1. Cu2SiTe3 [Cc]: Boltzmann equation in r²SCAN+rVV10 ratio of the best direction's lattice thermal conductivity to the worst's at 300 K by the Boltzmann equation in r2SCAN 1.07, lattice thermal conductivity in its worst direction at 300 K by the Boltzmann equation in r2SCAN 6.78 W/(m K), mean width of the phonons, as a share of their frequency, in r2SCAN with dispersion forces at 300 K 1.2 %, mean lattice thermal conductivity at 300 K by the Boltzmann equation in r2SCAN 6.99 W/(m K)
2. alpha-quartz-type iron phosphate: r²SCAN+U bulk modulus 26 GPa [expt.: bulk modulus 24.2 GPa (high-pressure neutron powder diffraction)]
3. Ga6Se7 [P21/m]: hybrid DFT (HSE06) calculated least direct gap 1.53 eV
4. Nb8V [I4/mmm]: r²SCAN, for the best-conducting or the mean polarisation (remark: above a zero of ε1 at 4.11 eV that is too damped to count) energy of the lowest plasmon for the best-conducting or the mean polarisation 10.64 eV